Simulation summary

Tl2Te3 (#9), cell and ions relaxed in r2SCAN+rVV10 by evGW0 -> calculated band gap 0.79 eV; vs experiment: Tl2Te3 (C2/c): band gap 0.7 eV
Sr2SnS3F2 (#62) by r²SCAN0 -> calculated band gap 4.30 eV; vs experiment: Sr2SnS3F2 (orthorhombic): band gap 3.06 eV
zinc-blende AgI by revPBE+D3 -> calculated band gap 1.49 eV; vs experiment: band gap 2.85 eV (γ)
ilmenite-type MnTiO3 by DFT (r2SCAN) -> calculated band gap 1.90 eV
AlN by hybrid DFT (HSE06) -> calculated band gap 5.62 eV; vs experiment: band gap 6.28 eV
BaSnS2 (#14), cell and ions relaxed in r2SCAN+rVV10 by LC-ωPBE -> calculated band gap 6.67 eV; vs experiment: band gap 2.4 eV (monoclinic)
GdScS3 (#62), based on the r2SCAN crystal structure by B3LYP -> calculated band gap 3.19 eV; vs experiment: band gap 2.1 eV (optical band gap)
Th2S3 (Pnma) by HSE06, corrected for spin-orbit coupling -> calculated band gap 0.00 eV
cubic Mg2Si, based on the r2SCAN crystal structure by QSGW with the vertex -> calculated band gap 0.76 eV; vs experiment: band gap 0.77 eV (antifluorite, 0 K)
orthorhombic SrHfO3 (#62), based on the r2SCAN crystal structure by hybrid DFT (HSE06) -> calculated band gap 5.86 eV; vs experiment: SrHfO3 (Pnma): band gap 6.1 eV (film, spectroscopic ellipsometry)
CaMg2Bi2 (#164), cell and ions relaxed in r2SCAN+rVV10 by G₀W₀@r²SCAN, plus r²SCAN's shift by spin-orbit coupling -> calculated band gap 0.94 eV
NaLiHSiB3O8 (P21/c) by LAK -> calculated band gap 5.86 eV
RbPSe6 (#29) by r²SCAN0 -> calculated band gap 3.65 eV
InF3 (R-3c) by r²SCANh -> calculated band gap 6.22 eV; vs experiment: band gap 8.2 eV
PrB6 (#221) by r²SCANh (remark: 4f levels left out) -> calculated band gap 0.00 eV
Bi12TiO20 (#197), based on the r2SCAN crystal structure by HSE06 with spin-orbit coupling -> calculated band gap 3.22 eV; vs experiment: band gap 3.1 eV (optical absorption edge)
alpha-BiB3O6 (#5) by revPBE (remark: it relaxed far from the starting structure) -> calculated band gap 4.05 eV; vs experiment: band gap 4.55 eV (single crystal)
zircon-type NdVO4 by optB86b-vdW (remark: 4f levels left out) -> calculated band gap 2.94 eV; vs experiment: optical gap 3.72 eV (zircon, single crystal, 298 K, direct, optical absorption)
EuMg2Sb2 (#164) by DFT-LDA -> calculated band gap 0.00 eV
YPtSb (F-43m) by r²SCAN+D3 -> calculated band gap 0.58 eV; vs experiment: band gap 0.16 eV (high-temperature resistivity)
TlHgCl3 (#62), cell and ions relaxed in r2SCAN+rVV10 by HSE06 with spin-orbit coupling -> calculated band gap 3.42 eV; vs experiment: band gap 2.74 eV (single crystal, 292 K, optical absorption edge)
LaRhO3 (Pnma) by B3LYP -> calculated band gap 2.42 eV; vs experiment: band gap 1.6 eV (perovskite, approximate value)
orthorhombic CsPbBr3 (Pnma), on the r2SCAN+rVV10 structure by hybrid DFT (HSE06) -> calculated band gap 2.64 eV
2H-WSe2 (P63/mmc), on the r2SCAN+rVV10 structure by r²SCANh -> calculated band gap 1.58 eV; vs experiment: band gap 1.2 eV (indirect)